Simulation summary

rock-salt NaBr (space group Fm-3m); AFQMC; E_coh per atom: 3.104 eV atom⁻¹; vs measured: cohesive energy 3.05 eV per atom (from formation heats)
CsK2I3 (space group P-3m1); r²SCAN; volume: 49 Å³/atom
As2PtTi6 (space group P-62m); PET-OMat-S (machine-learned potential); E_f: -0.7 eV atom⁻¹
Ba2Bi3 (space group Immm), ε_biax = +2% in the (001) plane; HSE06; average DOS within approximately ±0.2 eV of the Fermi level: 0.382 states/eV per atom; elastic strain energy: 8.168 meV atom⁻¹; average in-plane stress (σxx + σyy)/2 (tensile > 0): 1.592 GPa
NiAs-type barium monoxide (space group P6_3/mmc); HSE06; calculated smallest direct gap: 3.840 eV; vs measured: BaO (NaCl type, Fm-3m): smallest direct gap 3.98 eV (single crystal, 2 K, direct gap at X point)
AgTlTe (space group Cmcm); vdW-DF3-opt2 (remark: doubtful: it includes the strain energy of another functional's geometry); E_f: -0.2 eV atom⁻¹; vs measured: AgTlTe (Pnma): formation enthalpy -0.217 eV/atom (298 K, EMF)
C6NbTi5 (space group P-3m1), uniaxial strain ∥ [0001]: -1.5%; r²SCAN; average DOS within approximately ±0.4 eV of the Fermi level: 0.201 states/eV per atom; elastic strain energy: 3.508 meV atom⁻¹; axial stress under uniaxial loading (tensile positive): -7.121 GPa
CF2N2Sr2 (space group P-3m1); RPA@r2SCAN; E_f: -2.3 eV atom⁻¹